{"compound": "Ni3Co4Fe7", "space_group": "P4/mmm", "system": "uniaxially strained by -0.75% along [001]", "method": "GGA-PBEsol", "cell volume per atom [Å^3/atom]": 11}
{"compound": "Rb4HCl3", "space_group": "P4/mmm", "system": "-1% biaxial strain in the (100) plane", "method": "GGA-PBEsol", "low-frequency dielectric constant": 9}
{"compound": "hexagonal barium dichloride", "system": "uniaxially strained by -1.5% along [11-20]", "method": "SevenNet-l3i5+D3(BJ) (machine-learned potential)", "remark": "without LO-TO splitting", "maximum zone-center phonon frequency (no LO-TO splitting) [1/cm]": 221}
{"compound": "gray tin (elemental tin)", "measured": "volume = 34.19 Å³/atom (diffraction)", "method": "r²SCAN", "cell volume per atom [Å^3/atom]": 35}
{"compound": "Cu3Al", "space_group": "P-3m1", "method": "GGA-PBE", "D_calc [g/cm^3]": 7.035, "average nearest-neighbor distance [Å]": 2.574, "cell parameter a [Å]": 2.679, "cell length c [Å]": 8.263, "mean Cu-site bond distance (CN = 12) [Å]": 2.628}
{"compound": "VNb4HfN6", "space_group": "P3m1", "method": "GGA-PBEsol", "cell volume per atom [Å^3/atom]": 10}
{"compound": "Ta6C2N", "space_group": "P312", "method": "GGA-PBE", "density of states within about 0.2 eV of the Fermi energy [states/eV per atom]": 0.315}
{"compound": "Zr2PbBaO6", "space_group": "Cm", "system": "-2.25% biaxial strain parallel to (100), zero out-of-plane strain", "method": "GGA-PBEsol", "electron band mass [m_0]": 0.59}
{"compound": "niobium monoarsenide", "space_group": "I4_1md", "system": "under biaxial strain of -2.4% in the (001) plane", "method": "GGA-PBE", "half-trace of the in-plane stress tensor (compression negative) [GPa]": -7.342}
{"compound": "SnSiSe2F2", "space_group": "Pmn21", "method": "rev-vdW-DF2", "ΔEf [eV per atom]": -1.3}
{"compound": "CaCu5-type Cu5Sr", "system": "under biaxial strain of -1% in the (0001) plane", "method": "PET-OMAD-S (machine-learned potential)", "minimum optical phonon frequency ω_min at the Γ point (imaginary modes negative) [1/cm]": 74.73}
{"compound": "Co9NbTaTi", "space_group": "P4mm", "system": "under biaxial strain of +3% in the (110) plane", "method": "PW91", "density of states within about 0.4 eV of the Fermi energy [states/eV per atom]": 1.185}